DFT results

[PBE] Au1 Ga1 Lu1 Sc1 (F4̄3m): E_form = -0.70 eV/atom
[LDA] MgZnO2 (P3m1), +1.2% uniaxial strain along [0001]: strain energy = 0.586 meV/atom, uniaxial stress (tension positive) = 1.487 GPa
[r2SCAN] calcium carbonate (CaCO₃) (Pnma), (001)-plane biaxial strain: +1.6%: average volume per atom = 12.6 Å³/atom; vs measured: unstrained CaCO3 (Pnma): volume = 11.36 Å³/atom (diffraction)
[PBE] Al1 Ga2 N4 Sc1 (P3m1) (remark: without LO-TO splitting): highest Γ-point phonon frequency = 741 cm^-1
[LDA] L12 Mg₃Sn: density of states N(E) averaged over approximately E_F ± 0.2 eV = 0.411 states/eV per atom
[LAK] Ba1 Ca2 O1 Pb1 (P4/mmm), (100)-plane biaxial strain: +1%: calculated bandgap energy = 0.00 eV
[PBEsol] Ge5 Sn3 (P3m1), (0001)-plane biaxial strain: +0.5%: strain energy = 0.379 meV/atom, average in-plane stress (tensile positive) = 0.585 GPa
[r2SCAN] forsterite (dimagnesium silicate) (Pnma), +0.8% [100] uniaxial strain: electron effective mass m* = 0.42 m_e